Calculated properties

According to DSH, Rb2AsOF5 [I4mm] has a calculated energy gap of 9.35 eV.
At the MS-B86bl level, Ba5Te3SSe [Cm, monoclinic] shows a calculated energy gap of 1.98 eV.
At the HSE level, Al3GaB2As6 [P3m1, trigonal] shows a calculated energy gap of 0.96 eV.
According to PBE0, Ag2Sr2SeTeF2 [P4mm, tetragonal] has a calculated energy gap of 2.59 eV.
At the GW (G₀W₀@HSE06) level, Na2CdCl4 [Cmmm] shows a calculated energy gap of 6.94 eV.
According to HISS, SnGe2SiO8 [P-4] has a calculated energy gap of 6.47 eV.
According to HSE06+D3, Y2O2BrI [P4mm, tetragonal] has a calculated energy gap of 4.51 eV.
At the LMBJ level, GaInS2 [R3m] (on the lattice of ScInS2) (remark: doubtful: a control may not isolate what it is meant to, or may not be quite as described) shows a calculated energy gap of 0.64 eV.
According to GGA-PBEsol, Li3ScAs2 [P-3m1] has a calculated energy gap of 0.00 eV.
According to rVV10, AgGeSeS2 [C2/m, monoclinic] has a calculated energy gap of 0.00 eV.
According to HSE12, Zn2Be2TeSe3 [Pm, monoclinic] (+2% biaxial strain in the (100) plane) has a calculated energy gap of 2.59 eV.
At the evGW0@r²SCAN level, HfSSe [P2_1/m, monoclinic] shows a calculated energy gap of 1.75 eV.
At the r²SCAN level, hexagonal LiO [P63/mmc] (+0.8% biaxial strain in the (10-10) plane) shows a calculated energy gap of 2.71 eV. Experiment gives unstrained LiO (P63/mmc) an optical gap of 3.0 eV (powder, 295 K, UV/Vis diffuse reflectance).
According to HSE06+D3(BJ), Al2Cl2IBr3 [P1, triclinic] has a calculated energy gap of 4.28 eV.
According to PBE0, tin monosulfide [Cmc2_1, orthorhombic] has a calculated energy gap of 2.01 eV. In experiments on SnS (orthorhombic, Pnma), the band gap is 1.1 eV (approximate).
According to GGA-PBEsol, the barium vanadium nitride BaVN3 [Cmcm, orthorhombic] has a calculated energy gap of 0.00 eV.
According to HSE, K3In2I5 [I4/mmm] has a calculated energy gap of 2.35 eV.
According to M08-HX, In4CdP4Se [R3m, rhombohedral] has a calculated energy gap of 3.39 eV.
According to RS-DDH, half-Heusler BiRhZr (+2% biaxial strain in the (001) plane, other dimensions held) has a calculated energy gap of 1.09 eV.
According to HSE, LaBaS2F [P4/nmm, tetragonal] (+1% biaxial strain in the (100) plane, other dimensions held) has a calculated energy gap of 1.36 eV.
At the HSE level, β-silicon nitride (at 6 GPa) shows a calculated energy gap of 5.90 eV. Experimentally, Si3N4 (amorphous) at ambient pressure has a band gap of 5.0 eV (298 K).
At the revM11 level, CdI2-type tin diselenide (+4.5% uniaxial strain along [11-20], other dimensions held) shows a calculated energy gap of 5.06 eV. Experiment gives unstrained SnSe2 (P-3m1) a band gap of 1.0 eV.
According to HSE, the yttrium copper antimonide YCu6Sb [P4/mmm, tetragonal] has a calculated energy gap of 0.00 eV.
According to HSE, Ag3SnF7 [Cm] (at 4 GPa) has a calculated energy gap of 2.48 eV.